## Cl6Cs2TlY [Fm-3m]
DFT-HSE06 results
computed band gap: 5.01 eV

## ordered Ta0.5Nb0.5Cl4 [C2]
DFT-HSE06 results
computed least direct gap: 2.11 eV

## Br12CdF48Rb10 [P422]
r2SCAN+rVV10 results
density: 3.61 g/cm³
energy above competing phases: 14 meV/atom
cohesive energy: 2.69 eV/atom

## Sc3IrC4 [Immm]
r2SCAN, for the best-conducting or the mean polarisation results
energy of the lowest plasmon for the best-conducting or the mean polarisation: 13.34 eV

## Li2NaNbSe4 [C2]
r2SCAN+rVV10 results
volume: 21.7 Å³ per atom

## BeCaN2Zn [Fmmm]
DFT-r2SCAN results
density: 3.84 g/cm³
energy above competing phases: 184 meV/atom
cohesive energy: 4.11 eV/atom

## Bi4Lu3Sc [Pm-3m]
anisotropic Eliashberg theory in PBEsol results
superconducting temperature by anisotropic Eliashberg theory: 0.0 K

## Ba2SeO5 [I4mm]
DFT-r2SCAN results
volume: 17.1 Å³ per atom

## spinel CdS4Y2 [Fd-3m]
DFT-r2SCAN results
density: 3.90 g/cm³
energy above competing phases: -2 meV/atom
cohesive energy: 4.97 eV/atom
lab value: density = 3.94 g/cm³ (spinel, calculated from X-ray cell)

## LiPaN2 [R-3m]
optB86b-vdW results
volume: 12.5 Å³ per atom

## Li2PtSi [F-43m], pH: 7
a Pourbaix diagram (r2SCAN, with tabulated energies of ions and oxides) results
driving force to decompose in water at pH 7 and 0 V: 1.80 eV per atom
share of its atoms other than O and H that dissolve or leave as gas at pH 7 and 0 V: 75 %
volume of the solids with oxygen that it turns into at pH 7 and 0 V, over its own: 0.0

## stannite Cu2SiTe4Zn
r2SCAN+rVV10 results
formation energy: -0.21 eV per atom

## CsCd5Tl4 [P6mm]
DFT-r2SCAN results
volume: 31.7 Å³ per atom

## O4Tl3V [P6_3]
r2SCAN, averaged at 300 K results
mean hole mass: 1.48 mₑ

## infinite-layer SrFeO2 [P4/mmm]
r2SCAN+rVV10 results
volume: 13.6 Å³ per atom
lab value: volume = 13.84 Å³/atom (diffraction)

## ordered Cd0.75Zn0.25Te [C2]
DFT-HSE06 results
computed band gap: 1.72 eV

## AlLiSe4Si [I222]
r2SCAN+rVV10 results
density: 3.54 g/cm³
energy above competing phases: 32 meV/atom
cohesive energy: 3.89 eV/atom

## Hg2K [P6_3/mmc]
DFT-PBEsol results
net magnetic moment: 0.00 μB per atom

## γ-O3W
r2SCAN, of the electrons alone, at long wavelengths results
refractive index: 2.308
birefringence: 0.319
lab value: refractive index = 2.3, size of the birefringence = 0.42 (single crystal, 298 K, maximum birefringence, modified Chaulnes method)

## B3BrCd5O9 [Cm]
DFT (LDA) results
volume: 12.2 Å³ per atom

## AgBr6MgSc [P312]
DFT-HSE06 results
computed least direct gap: 3.68 eV

## Hg2Sn2Sr [I4/mmm]
DFT-PBEsol results
volume: 27.8 Å³ per atom

## M'-type O4TaY, temperature: 300
Boltzmann equation in PET-OMAD, on a structure that the potential relaxed and DFT didn't results
mean lattice thermal conductivity at 300 K by the Boltzmann equation in a learned potential: 5.84 W/(m K)
lattice thermal conductivity in its best direction at 300 K by the Boltzmann equation in a learned potential: 7.28 W/(m K)
lattice thermal conductivity in its worst direction at 300 K by the Boltzmann equation in a learned potential: 3.94 W/(m K)
ratio of the best direction's lattice thermal conductivity to the worst's at 300 K by the Boltzmann equation in a learned potential: 1.85
mean lattice thermal conductivity with one isotope of each element at 300 K by the Boltzmann equation in a learned potential: 5.84 W/(m K)
mean width of the phonons, as a share of their frequency, at 300 K by the Boltzmann equation in a learned potential: 2.1 %

## Cu3Na2P2Rb [R-3m], temperature: 300
Boltzmann equation in PET-MAD (on a structure that the potential relaxed and DFT didn't) results
mean lattice thermal conductivity at 300 K by the Boltzmann equation in a learned potential: 1.50 W/(m K)
lattice thermal conductivity in its best direction at 300 K by the Boltzmann equation in a learned potential: 1.60 W/(m K)
lattice thermal conductivity in its worst direction at 300 K by the Boltzmann equation in a learned potential: 1.50 W/(m K)
ratio of the best direction's lattice thermal conductivity to the worst's at 300 K by the Boltzmann equation in a learned potential: 1.04
mean lattice thermal conductivity with one isotope of each element at 300 K by the Boltzmann equation in a learned potential: 1.50 W/(m K)
mean width of the phonons, as a share of their frequency, at 300 K by the Boltzmann equation in a learned potential: 2.8 %

## CdInLi [P-6m2]
DFT-r2SCAN results
net magnetic moment: 0.00 μB per atom

## AlO4Sb [Cmmm]
DFT-r2SCAN results
net magnetic moment: 0.00 μB per atom

## ClDyS [Pmmn]
r2SCAN+D4 results
static dielectric constant: 10.4

## CsCu2O2Rb [Amm2]
DFT-HSE06 results
computed least direct gap: 2.29 eV

## AgTe3 [Im-3m]
optB86b-vdW results
formation energy: 0.00 eV per atom

## CaCu2Si2 [I4/mmm], species: O2
DFT-r2SCAN results
energy given off on taking up O2: 9.81 eV per molecule
mass that the first step takes up as O2: 11.1 %

## CaGe3Sn2Te6 [Pm]
rev-vdW-DF2 results
density: 5.68 g/cm³
energy above competing phases: 46 meV/atom

## Ir4NeP12 [Im-3]
DFT-r2SCAN results
density: 7.37 g/cm³
energy above competing phases: 14 meV/atom
cohesive energy: 4.76 eV/atom